| formula | symmetry | system | functional | theoretical band gap [eV] | expt. |
|---|---|---|---|---|---|
| monoclinic LiAg3Cl4 | #12 | - | DFT (PBE) | 1.47 | - |
| trigonal Si6Sn3GeC2 | #143 | - | PBE0 | 1.69 | - |
| monoclinic InGaO3 | #12 | (001) surface, 11.8 Å thick film | DFT (PBEsol) | 0.61 | bulk InGaO3 (β-Ga2O3 type, C2/m): band gap 3.3 eV (approximate) |
| tetragonal BaSrBi6 | #123 | - | DFT (PBE) | 0.00 | - |
| 4H-SiC | - | (10-10) surface, 10.7-Å-thick slab passivated with hydrogen | HSE06@PBE | 3.58 | bulk SiC (4H, P63mc): band gap 3.23 eV (approximate) |
| tetragonal CsRbF2 | #123 | - | HSE06@PBE | 7.24 | - |
| trigonal GaAlN2 | #156 | (11-20) surface, 9.4 Å thick film | HSE06@PBE | 3.64 | - |
| trigonal Sc2InN3 | #164 | - | DFT (PBEsol) | 0.98 | - |
| trigonal ZnSiN2 | #156 | (11-20) surface, 9.1 Å thick film | PBE+D3 | 1.12 | - |
| orthorhombic CsKBa4As2Br4 | #44 | - | HSE06@PBE | 1.72 | - |
| cubic TaNbTc2 | #225 | - | DFT (PBE) | 0.00 | - |
| trigonal Ga2AlAs3 | #156 | (11-20) surface, 4.0 Å thick film | DFT-LDA | 1.62 | - |
| triclinic HfTiBrCl7 | #1 | - | HSE06 hybrid DFT | 3.44 | - |
| trigonal MgGeN2 | #156 | - | HSE06 hybrid DFT | 1.36 | MgGeN2 (Pna21): band gap 4.28 eV (film, optical transmittance) |
| trigonal TiSTe | #156 | ultrathin sheet, 4L | rVV10 | 0.00 | - |
| rock-salt AgCl | Fm-3m | (110) surface, 21.2 Å film | r2SCAN+rVV10 | 1.34 | bulk AgCl (Fm-3m): band gap 3.2 eV (indirect) |